DFT results

Q: What does r²SCAN give for MgZn (space group Pm-3m) (at 7.5 GPa)?
A: The V/N is 15.6 A^3/atom.

Q: What does PBEsol give for Fe4CoMn (space group Pm, #6)?
A: The net magnetic moment μ is 1.94 μB per atom.

Q: What does PET-OMat-S (machine-learned potential) give for Ce2RuFeSi2 (space group P-4m2, #115) (remark: without LO-TO splitting)?
A: The top zone-centre optical mode is 375 cm-1.

Q: What does PBE give for ordered In0.25Al0.75As (space group P-43m, #215) (remark: doubtful)?
A: The average high-frequency dielectric constant is 10.81 and the direction-averaged n(0) is 3.288.

Q: What does PET-MAD-S 1.6 (machine-learned potential) give for CsRbGe2Br6 (space group Pm)?
A: The V/N is 37.8 A^3/atom.

Task: estimate the PBE result for Ga3Al2InN3P3 (space group P31m, #157) (-1.5% (11-20) biaxial strain).
Answer: out-of-plane strain normal to (11-20) 1.043 %

When unstrained BaTiO3 (P4mm) is measured, the smallest direct gap is 3.05 eV (298 K, optical absorption).
Q: What does HSE06 give for tetragonal BaTiO3 (space group P4mm, #99) (+1% (110) biaxial strain)?
A: The calculated minimum direct band gap is 3.753 eV.

Task: estimate the PBEsol result for ordered Mg0.2Zn0.8O (space group R3m, #160) (at p = 20 GPa).
Answer: unit cell dimension a 3.113 angstrom, lattice parameter c 37.88 angstrom, ρ 5.733 g/cm^3, ⟨d_NN⟩ 1.900 angstrom, minimum first-shell coordination distance d_min of Mg 1.887 angstrom and distance from Mg to its farthest first-shell neighbor 1.895 angstrom

Task: estimate the SevenNet-l3i5 (machine-learned potential) result for Li2Hg2Sn2Sb3As (space group Fmm2).
Answer: E_f -0.13 eV atom⁻¹

Q: What does rev-vdW-DF2 give for MgCuS2 (space group P4mm, #99)?
A: The E_f is -0.55 eV atom⁻¹.

Q: What does LDA give for TiPbS2Se2 (space group P3m1, #156)?
A: The near-Fermi-level density of states (DOS, window half-width ≈ 0.2 eV) is 0.330 states/eV per atom.

Q: What does PBEsol give for Ru2RhNiAl4 (space group R-3m, #166)?
A: The E_f is -0.79 eV atom⁻¹.

Q: What does RPBE give for stannite Cu2FeSnS4?
A: The net magnetic moment μ is 0.49 μB per atom.

Q: What does SevenNet-l3i5 (machine-learned potential) give for Pd3Ag3Sn2 (space group Pmm2, #25)?
A: The bulk modulus B_0 is 114 GPa.

Task: estimate the PBEsol result for SnSi6C7 (space group R3m, #160).
Answer: electron band mass 0.39 m0

Q: What does LDA give for SbPbS2 (space group P6_3/mmc, #194) (remark: doubtful)?
A: The near-Fermi-level density of states (DOS, window half-width ≈ 0.2 eV) is 0.331 states/eV per atom.

Task: estimate the PBE+U result for Au2FeVF7 (space group Imma, #74).
Answer: V/N 14.8 A^3/atom

Task: estimate the PBE result for PbSn (space group Pmma, #51).
Answer: V/N 40.0 A^3/atom

Task: estimate the HSE06 result for ordered Sn0.125Si0.875 (space group P-43m, #215).
Answer: calculated minimum direct band gap 0.745 eV

Task: estimate the PET-OMat-S (machine-learned potential) result for MnFe3Ge8 (space group C222) (+2% uniaxial strain along [010]).
Answer: E_strained − E_unstrained 3.506 meV atom⁻¹ and uniaxial stress (tension positive) 3.759 GPa

Q: What does rev-vdW-DF2 give for ordered Ta0.5Nb0.5WTe4 (space group P-6m2, #187)?
A: The V/N is 26.3 A^3/atom.

Task: estimate the r²SCAN result for In2GaSb3 (space group Cc, #9) (+0.5% (010) biaxial strain).
Answer: E_strained − E_unstrained 0.462 meV atom⁻¹ and mean in-plane stress σ_∥ (positive = tensile) 0.458 GPa

Q: What does r²SCAN give for Li4WO4 (space group I4/mmm, #139) (remark: doubtful: it includes the strain energy of another functional's geometry)?
A: The E_f is -2.04 eV atom⁻¹.

Q: What does PBEsol give for SbGa2BN4 (space group Cm, #8) (at p = 5 GPa)?
A: The near-Fermi-level density of states (DOS, window half-width ≈ 0.2 eV) is 0.089 states/eV per atom.

Experimentally, CrSi (P213) has a = 4.607 Å and a density of 5.43 g/cm³ (pycnometry).
Q: What does PBEsol give for CrSi (space group P213)?
A: The unit cell dimension a is 4.556 angstrom, the ρ is 5.626 g/cm^3, the ⟨d_NN⟩ is 2.291 angstrom, the minimum first-shell coordination distance d_min of Cr is 2.291 angstrom and the distance from Cr to its farthest first-shell neighbor is 2.795 angstrom.

Q: What does PBE give for Eu3GaO (space group Pm-3m, #221)?
A: The unit cell dimension a is 4.951 angstrom, the ρ is 7.409 g/cm^3 and the ⟨d_NN⟩ is 2.681 angstrom.

Q: What does PBE+D3(BJ) give for ordered SnWS3.5Se0.5 (space group P3m1, #156)?
A: The V/N is 19.8 A^3/atom.

Q: What does PBE give for CoAl4 (space group I4/m, #87) (+1.6% uniaxial strain parallel to [001])?
A: The near-Fermi-level density of states (DOS, window half-width ≈ 0.2 eV) is 0.464 states/eV per atom.

Task: estimate the PET-OMat-S (machine-learned potential) result for C14 ScOs2 (ε = +1.5% along [1-100], all other strain components zero).
Answer: E_strained − E_unstrained 3.581 meV atom⁻¹ and uniaxial stress (tension positive) 4.447 GPa

Q: What does GW (G0W0@PBE) give for BaSr2O3 (space group P-3m1)?
A: The calculated band gap E_g is 4.20 eV.

Q: What does rev-vdW-DF2 give for Mo2S3Se (space group P3m1)?
A: The ρ is 5.581 g/cm^3, the ⟨d_NN⟩ is 2.447 angstrom, the unit cell dimension a is 3.209 angstrom, the lattice parameter c is 12.24 angstrom and the ⟨d⟩ from the Mo site to its 6 NNs is 2.460 angstrom.

Task: estimate the PBE result for ordered In0.5Al0.5YN2 (space group P-4m2, #115) (ε = +1% along [100], all other strain components zero).
Answer: E_strained − E_unstrained 0.872 meV atom⁻¹ and uniaxial stress (tension positive) 1.985 GPa